## CoCuAl (I4mm)
PBEsol results
elastic Debye temperature: 494.5 K

## Ca₂PbO₄(010) surface (Pbam, orthorhombic), film 5.0 angstroms in thickness
PBE+D3 results
electron affinity: 3.06 eV

## trirutile ZnSb₂O₆, V_O× (site 2 of 2), 36 atoms per supercell
PBEsol results
theoretical gap between filled and empty levels: 0.169 eV

## GeSiN₂O (Cm, monoclinic), V_Ge×, biaxially strained by -2.25% in the (100) plane (ordered-cell indices), supercell of 30 atoms
PBEsol results
mean outward shift of the defect site's first shell of neighbours: 0.090 Å
largest shift of a host atom: 0.428 Å

## Al₂CS(112̄0) surface (R3m, rhombohedral), film 3.5 angstroms in thickness
PBE results
surface energy: 0.67 J/m²

## MgY₂ (R32, rhombohedral), La_Y (next to 4 Mg and 8 Y), 1 of 16 replaced
PBEsol results
lattice constant a: 5.922 Å
lattice constant c: 16.79 Å
mean distance from the doped site to its 12 nearest neighbours: 3.443 Å
change in volume per atom: 0.697 %

## Ag₅Pb₂O₆ (P3̄1m, trigonal), Nᵢ×, 26 atoms per supercell
r2SCAN results
density of states within about 0.4 eV of the Fermi level: 0.141 states/eV per atom

## Sn₂CGe(112̄0) surface (P3m1, trigonal), film 5.9 angstroms in thickness
PBEsol results
remark: doubtful
work function: 4.15 eV

## C40 NbSi₂(0001) surface (P6₂22, hexagonal), film 10.9 angstroms in thickness
LDA results
density of states within about 0.2 eV of the Fermi level: 0.760 states/eV per atom

## Nb2O5 (Pmmn), (010) surface, 12.9 Å film
PBE results
ionization energy: 5.91 eV
expt.: Nb2O5 (phase not stated): ionisation energy 7.79 eV

## BSb, Ge_B in a sheet, 1 of 16 replaced
PBEsol results
net spin moment of the cell: 1 μB
largest spin moment on one atom: 0.095 μB

## Al₂GaP₃ (P3m1, trigonal), Ga_P× (next to 1 Al and 3 Ga), pure-element reservoirs, 24-atom supercell
PBE results
remark: doubtful
formation energy: 2.44 eV

## NbWS₂Se₂ (Cm, monoclinic)
PBE+D3(BJ) results
volume: 18.9 Å³ per atom

## CuInSeS (Cc, monoclinic)
PET-OMat-S (machine-learned potential) results
remark: without LO-TO splitting
highest zone-center phonon: 285 cm⁻¹

## CsK₃Tl₄O₄ (P1, triclinic)
PBEsol results
bulk modulus: 21 GPa

## CsCl-type TiRu(110) surface, film 12.9 angstroms in thickness
PBEsol results
surface energy: 2.83 J/m²

## Ni₂GaAl₂(112̄0) surface (P3m1, trigonal), film 4.0 angstroms in thickness
LDA results
remark: doubtful
density of states within about 0.2 eV of the Fermi level: 0.691 states/eV per atom

## B1 KCl(110) surface, film 11.3 angstroms in thickness
PBE results
ionization energy: 5.77 eV
expt.: KCl (Fm-3m): ionisation energy 8.6 eV (slow-electron absorption)

## Ti₂IrCo₂Al(010) surface (Amm2, orthorhombic), film 7.5 angstroms in thickness
PBE results
density of states within about 0.2 eV of the Fermi level: 0.811 states/eV per atom

## KAgGeF₆ (F4̄3m, cubic), Sb_Ge, 1 of 4 replaced
PBEsol results
theoretical widest gap near the Fermi level: 1.574 eV
theoretical gap between filled and empty levels: 0.000 eV

## GeSi₉ (Imm2, orthorhombic)
PBEsol results
lattice constant a: 3.868 Å
lattice constant b: 19.31 Å
lattice constant c: 5.457 Å

## Y2CuAu (Fm-3m)
LDA results
theoretical band gap: 0.00 eV

## TlBiSe₂ (R3̄m, rhombohedral), ε_biaxial = +1.2%, strain plane (0001) in the ordered-cell basis
PBEsol results
lattice constant a: 4.291 Å
lattice constant c: 21.77 Å
expt.: unstrained TlBiSe2 (rhombohedral, R-3m): a = 4.24, c = 22.33 Å (hexagonal axes)

## CdI2-type CoO₂
r2SCAN+D3(BJ) results
density of states within about 0.2 eV of the Fermi level: 0.665 states/eV per atom
mean Fermi velocity: 1.798 10⁵ m/s
spin polarisation near the Fermi level: -94.43 %
largest spin moment on one atom: 0.697 μB